* C1 N4 Ta3 W2 [P3m1, #156]: DFT (r2SCAN) density of states within about 0.2 eV of the Fermi energy 0.219 states/eV per atom, G_VRH 240.7 GPa, E_VRH 593.9 GPa, c11 681.9 GPa, c12 205.0 GPa, c13 189.5 GPa
* Mo1 Se1 Te3 Ti1 [P-6m2, #187], on the lattice of NbMoSeTe3: r2SCAN+rVV10 mean distance to the closest neighbouring atom 2.698 Å, mean distance between the titanium site and the 6 closest atoms 2.670 Å
* Cu1 F1 Pb1 Se1 [P4/nmm, #129]: DFT (r2SCAN) volume per atom 18.4 Å³/atom
* Pb1 Te1 [Cmcm, #63]: DFT (LDA) volume per atom 33.5 Å³/atom; vs experimental value: Pb1 Te1 (Fm-3m): volume = 33.36 Å³/atom (120 K, diffraction)
* Ag2 Cu1 In4 [C2/m, #12]: DFT (r2SCAN) a-axis lattice constant 12.49 Å, lattice parameter b 4.365 Å, lattice constant c 5.756 Å, density 8.279 g/cm^3, mean distance to the closest neighbouring atom 2.687 Å, interaxial angle β in the conventional cell 109.2 degrees
* Ba4 S1 Se4 Sr1 [Immm, #71]: PET-OMat-S (machine-learned potential) volume per atom 35.5 Å³/atom
* Ba6 O2 Pb1 Sc1 [P4/mmm, #123], P4/mmm order with 67% unlike pairs: DFT (r2SCAN) volume per atom 34.0 Å³/atom
* Al5 Sr2 Zn3 [P-4m2, #115], +1.5% biaxial strain in the (110) plane: LAK (remark: doubtful) density of states within about 0.2 eV of the Fermi energy 0.328 states/eV per atom
* N2 Si1 Zn1 [R-3m, #166], on the lattice of ZnCN2: rSCAN density of states within about 0.2 eV of the Fermi energy 0.116 states/eV per atom
* Ru4 Ta1 [I4/m, #87]: MACE-MPA-0 (machine-learned potential) (remark: without LO-TO splitting) top zone-centre optical mode 172 cm⁻¹
* C2 Ga1 Nb4 [R-3m, #166], +2% uniaxial strain along [11-20]: N12 density of states within about 0.2 eV of the Fermi energy 0.425 states/eV per atom
* Cl2 La2 Sn1 [R-3m, #166]: rVV10 volume per atom 32.7 Å³/atom
* Cu1 Nb6 P2 [P-62m, #189], on the lattice of Zr6CuP2: DFT-PBEsol calculated band-gap energy 0.00 eV
* Al1 Bi1 H6 [Fm-3m, #225]: DFT (LDA) formation energy from the elements 0.21 eV per atom
* Al3 Cu1 Mo2 [P4/mmm, #123], +2% biaxial strain in the (001) plane: DFT-PBEsol calculated band-gap energy 0.00 eV
* Al3 As6 Ga4 P1 [R3m, #160], on the lattice of In4Al3PAs6: DFT (r2SCAN) mean distance to the closest neighbouring atom 2.540 Å, mean distance between the gallium site and the 4 closest atoms 2.555 Å
* pyrite-type PdF2: hybrid DFT (HSE06) calculated band-gap energy 0.00 eV
* In2ZrSnF10 [C2/m]: DFT-PBEsol effective mass of electrons 0.95 m_0
* Ir7 Pd2 [P-62m, #189]: DFT (r2SCAN) (remark: without LO-TO splitting) top zone-centre optical mode 220 cm⁻¹
* Al3 Fe9 O2 [P-3m1, #164]: BEEF-vdW magnetic moment 1.21 μB per atom
* C4H5BrClN3 [P-1]: HSE06+D3(BJ) effective mass of electrons 3.45 m_0
* Cu2 Mg1 S1 Se3 Si1 [Cm, #8], +1.6% biaxial strain in the (001) plane: MS2 effective mass of electrons 0.18 m_0
* Al2 In1 S8 Sr2 V1 [P-42m, #111]: DFT (r2SCAN) calculated band-gap energy 1.11 eV
* Mg1 O6 Si2 Zn1 [P3m1, #156]: MACE-MPA-0 (machine-learned potential) (remark: without LO-TO splitting) top zone-centre optical mode 995 cm⁻¹